{"formula": "trigonal Sn3HfS3Se5", "sg": "P3m1", "case": "+1% biaxial strain parallel to (0001)", "xc": "r2SCANh", "calculated direct band gap [eV]": 1.917, "median ħω of optical transitions [eV]": 5.493}
{"formula": "Rb2SrCdSb2", "sg": "P-4m2", "case": "on the lattice of Rb2SrCdAs2", "xc": "WC", "calculated direct band gap [eV]": 0.888}
{"formula": "monoclinic Ag4C4N4Te3S", "sg": "Pm", "xc": "TASK", "calculated direct band gap [eV]": 2.499}
{"formula": "monoclinic ZrTiS4", "sg": "P2/m", "xc": "M08-SO", "calculated direct band gap [eV]": 3.713}
{"formula": "orthorhombic ScNbF8", "sg": "Amm2", "xc": "DFT-HSE06", "calculated direct band gap [eV]": 6.137}
{"formula": "In3GaSe4", "sg": "P3m1", "case": "-1.6% uniaxial strain along [11-20]", "xc": "PBE0@PBE", "calculated direct band gap [eV]": 1.806}
{"formula": "InAl3NAs3", "sg": "Pmm2", "xc": "GW (G0W0@HSE06)", "calculated direct band gap [eV]": 1.294}
{"formula": "GaAl4BP6", "sg": "Cm", "case": "+2% uniaxial strain along [010]", "xc": "DFT-r2SCAN", "calculated direct band gap [eV]": 1.356}
{"formula": "monoclinic strontium metatantalate", "sg": "C2/m", "case": "+1.5% (100) biaxial strain, out-of-plane dimension fixed", "xc": "DFT-HSE06", "calculated direct band gap [eV]": 5.689, "direction-averaged hole mass m_h (harmonic mean) [m_e]": 1.304, "total energy per atom referenced to zero strain [meV/atom]": 4.506, "mean in-plane normal stress in the tension-positive convention [GPa]": 3.482, "observed": "unstrained SrTa2O6 (orthorhombic, Pnma): band gap 4.4 eV"}
{"formula": "orthorhombic molybdenum(VI) fluoride", "case": "+1.5% uniaxial deformation along [001]", "xc": "GW (G0W0@r2SCAN)", "calculated direct band gap [eV]": 7.627}
{"formula": "ScSbSe3", "case": "sheet, -0.8% biaxial strain in its plane", "xc": "DFT-r2SCAN", "calculated direct band gap [eV]": 1.634}
{"formula": "monoclinic CsKIn2O2", "sg": "Cm", "xc": "B1WC", "calculated direct band gap [eV]": 2.066}
{"formula": "ScPS4", "sg": "P-1", "case": "-1.5% biaxial strain in the (001) plane", "xc": "rMS-RPBEl", "calculated direct band gap [eV]": 2.206}
{"formula": "orthorhombic Sb2S2Se", "sg": "Immm", "xc": "MVS", "calculated direct band gap [eV]": 0.312, "observed": "Sb2S2Se (alloy, Pnma): band gap 1.42 eV (film, optical transmission)"}
{"formula": "trigonal PbBiPO6", "sg": "P312", "xc": "DFT-r2SCAN", "calculated direct band gap [eV]": 1.556}
{"formula": "monoclinic Bi7SbTe12", "sg": "Pm", "xc": "HSE06+D3(BJ)", "calculated direct band gap [eV]": 0.967}
{"formula": "KRbCd2Ir2Cl12", "sg": "C2", "xc": "DFT-HSE06", "calculated direct band gap [eV]": 3.825}
{"formula": "monoclinic C12H6N2O2S2", "sg": "P21/c", "xc": "TASK", "calculated direct band gap [eV]": 1.299}
{"formula": "rhombohedral In2PbMo2O8", "sg": "R-3m", "xc": "DFT-HSE06", "calculated direct band gap [eV]": 2.930}
{"formula": "XeF2", "sg": "I4/mmm", "case": "+1.5% uniaxial strain along [001]", "xc": "r2SCAN+D3(BJ)", "calculated direct band gap [eV]": 3.214}
{"formula": "orthorhombic BaSr3O4", "sg": "Cmmm", "xc": "mBEEF", "calculated direct band gap [eV]": 3.491}
{"formula": "Al3B3N3SbP2", "sg": "P31m", "case": "+0.75% biaxial strain in the (0001) plane", "xc": "DD-r2SCANH", "calculated direct band gap [eV]": 1.434, "median ħω of optical transitions [eV]": 6.547}
{"formula": "monoclinic C24H16S2", "sg": "P21/c", "xc": "HSE06+D3", "calculated direct band gap [eV]": 2.638, "direction-averaged hole mass m_h (harmonic mean) [m_e]": 2.369}
{"formula": "MgCdZnHgTe4", "sg": "Pmm2", "xc": "DFT-HSE06", "calculated direct band gap [eV]": 1.552}
{"formula": "orthorhombic BaSr3SeTe3", "sg": "Amm2", "xc": "DFT-r2SCAN", "calculated direct band gap [eV]": 2.110}
{"formula": "orthorhombic scandium trichloride", "sg": "Pmmn", "xc": "HSE06+D3", "calculated direct band gap [eV]": 4.574, "median ħω of optical transitions [eV]": 9.736}
{"formula": "CS2", "sg": "P42/mnm", "case": "at 1 GPa", "xc": "GLLB-SC", "calculated direct band gap [eV]": 4.226}
{"formula": "orthorhombic HfTi2Fe3Co3Ga3", "sg": "Imm2", "xc": "HISS", "calculated direct band gap [eV]": 1.445}
{"formula": "orthorhombic BaCaZnBi2", "sg": "Cmc21", "xc": "DFT-HSE06", "calculated direct band gap [eV]": 0.485}
{"formula": "Ba2SnTe3", "sg": "C2/c", "case": "at 3 GPa", "xc": "DFT-HSE06", "calculated direct band gap [eV]": 2.008}
{"formula": "trigonal Ge2As2Te5", "sg": "P-3m1", "case": "+1.5% uniaxial deformation along [0001]", "xc": "B3LYP", "calculated direct band gap [eV]": 1.138}
{"formula": "rhombohedral In2Al3P5", "sg": "R3m", "case": "-1% biaxial strain parallel to (0001)", "xc": "DFT (LDA)", "calculated direct band gap [eV]": 1.373}